DFT results

crystal; symmetry; system; theory; remark; result; experimental value
SnZr₂HfO₈; Pmm2; -; PBEsol; -; calculated minimum vertical band gap 2.574 eV; -
SnZnO₂; P4mm; -; PBE; doubtful: it includes the strain energy of another functional's geometry; E_f -1.12 eV atom⁻¹; -
Nb₅ZrN₆; Cmmm; -; r2SCAN; -; electronic DOS in a window of about ±0.4 eV centered on the Fermi energy 0.431 states/eV per atom; -
ZrTiN2; R-3m; -1.2% biaxial strain in the (0001) plane; SevenNet-0 (machine-learned potential); -; "elastic strain energy 3.095 meV/atom; average in-plane normal stress (+ tensile, − compressive) -3.805 GPa"; -
TiZrBa₂O₆; P4/mmm; biaxial ε∥ = -2%, (001) plane; PBE; -; V/N 13.8 Å³/atom; -
Ba2Hf2O5S; I4/mmm; -1.5% uniaxial strain along [110]; SevenNet-0 (machine-learned potential); -; V/N 16.3 Å³/atom; -
In2AlN3; P3m1; -; PBEsol; -; E_f -0.43 eV atom⁻¹; -
ZnSn₃O₄; -; free-standing 2D crystal; PBEsol; -; CBM effective mass 0.68 m₀; -
hexagonal YAlO3; P63/mmc; +4.5% biaxial strain in the (11-20) plane, other dimensions held; PBE; -; "mean NN distance 2.000 Å; shortest bond length from O to its first coordination sphere 1.891 Å; first-shell O bond distance (max.) 2.141 Å"; -
NbN; Fm-3m; -; revPBE; doubtful: the cell's symmetry or starting geometry may have kept it from a lower structure; bulk modulus B 298 GPa; bulk modulus 292 GPa (single crystal, from measured single-crystal elastic constants)
HfSiO₄; P2; -; PBE; -; harmonic average of the effective mass of holes over crystal directions 2.342 m₀; -
Ga₂InScO₆; P3̄m1; -; r2SCAN; doubtful: it includes the strain energy of another functional's geometry; E_f -2.45 eV atom⁻¹; -
Ru₅W₄Ti; P4/mmm; biaxial ε∥ = +0.8%, (001) plane; PET-MAD-S 1.6 (machine-learned potential); -; V/N 14.8 Å³/atom; -
ZrHfPbBaO₆; Pmmm; +2% axial strain in the [010] direction; HSE06@PBE; -; calculated energy gap 4.65 eV; -
Al₂YN₃; P3m1; -; PBEsol; -; mean clamped-ion dielectric constant 6.176; -
VTaO₅; P2₁/m; -1% axial strain in the [100] direction; PBEsol; -; V/N 12.7 Å³/atom; unstrained VTaO5 (Pnma): volume 16.19 Å³/atom (diffraction)
BAl₃Sb₄; Pmm2; -; r2SCAN; -; V/N 26.8 Å³/atom; -
InAlN2; P3m1; -; PET-OMAD-S (machine-learned potential); -; E_f -0.65 eV atom⁻¹; -
VZr₁₁O₂₄; Pmm2; -; HSEsol; -; max. atomic spin moment ms 0.778 μB; -
Fe4Ni; Fmmm; +2% biaxial strain in the (001) plane; PBEsol; doubtful; "spin polarisation near the Fermi level 4.74 %; elastic strain energy 8.382 meV/atom"; -
Ba2SrHf3O9; Cmmm; -; PW91; doubtful: it includes the strain energy of another functional's geometry; E_f -3.36 eV atom⁻¹; -
SnPbCu₂Te₄; I4̄; +2.4% biaxial strain in (100), no Poisson relaxation; PBE+D3; -; calculated energy gap 0.00 eV; -
PbGe₃Se₂Te₂; C2/m; -; MACE-MPA-0 (machine-learned potential); -; bulk modulus B 37 GPa; -
CdZnTe2; P3m1; -; PET-OMat-S+D3(BJ) (machine-learned potential); without LO-TO splitting; highest phonon wavenumber at q = 0 (without LO–TO splitting) 177 cm-1; -